ZrSi2C3 [Imm2], -3% uniaxial strain along [010] by AM05 => volume 11.9 Å³/atom
MgZr2Sn [P4/mmm] by r²SCAN => volume 21.7 Å³/atom
TiNiSi4 [P4/mmm], (100) biaxial strain, ε = +1.6% by GGA-PBEsol => volume 14.7 Å³/atom
InGaBP3 [P63mc] by GGA-PBEsol => volume 18.7 Å³/atom
WMo2Se2Te4 [P-6m2] by r2SCAN+rVV10 => volume 24.7 Å³/atom
211 MAX phase Zr2AlC by HSE => volume 17.2 Å³/atom
Li2CaMgBr6 [R3] by PET-MAD-S 1.6+D3(BJ) (machine-learned potential) => volume 25.3 Å³/atom
LuWF6 [Fm-3m] by SevenNet-0 (machine-learned potential) => volume 19.1 Å³/atom
CuGa3P2Se2 [P-4m2] by HSE => volume 21.3 Å³/atom
ScZrRuPt [F-43m], (001) biaxial strain, ε = -1% by HSE => volume 17.6 Å³/atom
stannous telluride [R-3m] by optB88-vdW => volume 36.2 Å³/atom [experiment: SnTe (Fm-3m): volume 31.45 Å³/atom (diffraction)]
In2Ga4AlP7 [Imm2] by GGA-PBEsol => volume 21.6 Å³/atom